DFT results

InS (space group No. 225), fixed InSe cell by PBE → nearest-neighbor distance averaged over all atoms 2.962 Å, average S-site bond length (6 nearest neighbors) 2.962 Å
Mg₂GeO₄ (space group No. 227), +2% biaxial strain in (110), no Poisson relaxation by LDA → effective mass of electrons 0.31 m0
In5Al3N8 (space group C2/m), C2/m order with 58% unlike pairs by PBEsol → atomic volume 11.6 Å³/atom
MnS (space group No. 166), +1.6% uniaxial deformation along [0001] by WC → atomic volume 16.3 Å³/atom; vs experimental value: unstrained MnS (F-43m): volume = 21.95 Å³/atom (diffraction)
WMnB₈ (space group No. 10) by PBEsol → average W-site bond length (12 nearest neighbors) 2.254 Å
CoMnSbO₆ (space group No. 102) by r2SCAN → largest local spin magnetic moment μ_spin 3.030 Bohr magnetons
Y₃CF₅ (space group No. 189) by HSE06@PBE → theoretical E_g^dir 2.269 eV
wurtzite SiGe (space group P63mc), +1% biaxial strain in the (0001) plane by LDA → lowest Γ-point phonon frequency excluding acoustic modes (imaginary reported as negative) 64.47 cm-1
Pb₂AsI (space group No. 38), under 2 GPa by HSE06@PBE → theoretical E_g^dir 0.655 eV
Ga3AlO6 (space group Cm), +3% biaxial strain in the (001) plane by PBE → theoretical E_g^dir 2.313 eV; vs experimental value: Al0.5Ga1.5O3 (alloy, monoclinic beta, C2/m): band gap = 5.15 eV (film, XPS energy loss onset)
B2 RuGa by PBEsol → atomic volume 13.4 Å³/atom; vs experimental value: volume = 13.64 Å³/atom (diffraction)
cubic perovskite SrNbO₃, (001)-plane biaxial strain: -1.2% by PET-OMat-S (machine-learned potential) → ΔE vs. the undeformed cell 4.617 meV/atom, mean in-plane stress (negative in compression) -4.601 GPa
GaInB₂N₄ (space group No. 10) by PBEsol (remark: without LO-TO splitting) → highest phonon wavenumber at q = 0 (without LO–TO splitting) 1725 cm-1
P-AuBr, uniaxially strained by -4.5% along [100], zero transverse strain by vdW-DF-cx (remark: without LO-TO splitting) → highest phonon wavenumber at q = 0 (without LO–TO splitting) 243 cm-1
ZrGeO₄ (space group No. 119) by PBEsol+D3(BJ)-ATM → lowest Γ-point phonon frequency excluding acoustic modes (imaginary reported as negative) 156.0 cm-1
Ga₄Te₃Se (space group No. 164), P3̄m1 atomic arrangement with 17% mixed pairs by PET-MAD-S 1.6+D3(BJ) (machine-learned potential) → atomic volume 28.7 Å³/atom
TaWSe₂Te₂ (space group No. 187) by PBE (remark: doubtful: it includes the strain energy of another functional's geometry) → formation energy from the elements -0.32 eV/atom
Hf₃TiNb₂N₆ (space group No. 164), (0001)-plane biaxial strain: +1.5% by PET-OMat-S (machine-learned potential) → atomic volume 11.3 Å³/atom
Ni₂GeSi (space group No. 11), (001)-plane biaxial strain: -2% by SevenNet-0 (machine-learned potential) → ΔE vs. the undeformed cell 4.566 meV/atom, mean in-plane stress (negative in compression) -2.844 GPa
TiSi2O6 (space group C222), on the lattice of Si2GeO6 by PBE → nearest-neighbor distance averaged over all atoms 1.627 Å, average Ti-site bond length (4 nearest neighbors) 1.787 Å
Ga₄PAs₃ (space group No. 7) by GLLB-SC → theoretical E_gap 1.45 eV; vs experimental value: Ga4PAs3 (alloy, F-43m): band gap = 1.72 eV (film, photoluminescence)
BaSnPCl (space group R3m) by r²SCAN+rVV10 → theoretical E_g^dir 1.260 eV
B2 ScRu (space group No. 221), (001)-plane biaxial strain: -1.5% by PBEsol → electronic density of states near the Fermi level (within about 0.2 eV) 0.890 states/eV per atom, avg. Fermi velocity v_F 5.252 10⁵ m/s, ΔE vs. the undeformed cell 6.570 meV/atom, mean in-plane stress (negative in compression) -4.445 GPa
GeIn₂STe₃, isolated sheet by PET-OMat-S (machine-learned potential) → mean 2D Young's modulus 75.11 N/m
Th3Tl5 (space group Cmcm), -0.5% biaxial strain in the (001) plane by MACE-MPA-0 (machine-learned potential) → ΔE vs. the undeformed cell 0.462 meV/atom, mean in-plane stress (negative in compression) -0.526 GPa
Mn3NiP4O16 (space group Pm) by PBE+U → net magnetic moment μ 0.54 Bohr magnetons per atom
BaGa2As2 (space group P21/c) by PET-OMAD-S (machine-learned potential) → atomic volume 25.2 Å³/atom; vs experimental value: volume = 25.62 Å³/atom (200 K, diffraction)
RuCoNiAl₃ (space group No. 99), fixed RuIrNiAl₃ cell by PBE → nearest-neighbor distance averaged over all atoms 2.559 Å, average Co-site bond length (14 nearest neighbors) 2.733 Å
Ho2O2Se (space group P-3m1) by PBE → net magnetic moment μ 1.60 Bohr magnetons per atom
PbMnSe₂ (space group No. 141) by PBEsol (remark: doubtful: it includes the strain energy of another functional's geometry) → formation energy from the elements -0.43 eV/atom
WSiC₂ (space group No. 156), P3m1 atomic arrangement with 25% mixed pairs by SevenNet-l3i5 (machine-learned potential) → atomic volume 11.7 Å³/atom
TiNbVSi₆ (space group No. 3) by LDA (remark: doubtful: it includes the strain energy of another functional's geometry) → formation energy from the elements -0.63 eV/atom